{"compound": "CoFe", "space_group": "Pmm2", "system": "-3% (001) biaxial strain", "method": "MEAM (force field)", "average volume per atom [Å³/atom]": 11, "measured": "unstrained CoFe (Pm-3m): volume 11.66 Å³/atom (diffraction)"}
{"compound": "ordered Hf0.25Ti0.75Si0.75Ge0.25", "space_group": "Pm", "method": "r²SCAN", "average volume per atom [Å³/atom]": 16}
{"compound": "VHI", "space_group": "P6_3/mmc", "method": "SevenNet-0 (machine-learned potential)", "average volume per atom [Å³/atom]": 23}
{"compound": "MnFeCo2", "space_group": "P2/m", "system": "-1.2% (010) biaxial strain", "method": "MEAM (force field)", "average volume per atom [Å³/atom]": 11}
{"compound": "AgAlO2", "space_group": "Pna21", "system": "-1.2% biaxial strain in the (010) plane", "method": "WC", "average volume per atom [Å³/atom]": 13, "measured": "unstrained AgAlO2 (Pna21): volume 12.73 Å³/atom (diffraction)"}
{"compound": "CrMoAl8", "space_group": "C2/m", "method": "PET-OMat-S (machine-learned potential)", "average volume per atom [Å³/atom]": 15}
{"compound": "NaBa3N", "space_group": "P63/mmc", "system": "-3% biaxial strain in the (10-10) plane", "method": "GGA-PBEsol", "average volume per atom [Å³/atom]": 40}
{"compound": "ZnSO4", "space_group": "F-43m", "method": "LDA", "average volume per atom [Å³/atom]": 19, "measured": "ZnSO4 (Pnma): volume 11.48 Å³/atom (diffraction)"}
{"compound": "Ti2Ru3RhAl2", "space_group": "P4/mmm", "system": "-1% (001) biaxial strain", "method": "GGA-PBE", "average volume per atom [Å³/atom]": 14}
{"compound": "AlB3N4", "space_group": "Imm2", "system": "under 1.5 GPa", "method": "r2SCAN+D3(BJ)", "average volume per atom [Å³/atom]": 10}
{"compound": "GaAlO3", "space_group": "R3m", "system": "+2% (0001) biaxial strain", "method": "TPSS", "average volume per atom [Å³/atom]": 10}
{"compound": "ScCoSi", "space_group": "Pnma", "method": "MACE-MPA-0 (machine-learned potential)", "average volume per atom [Å³/atom]": 15}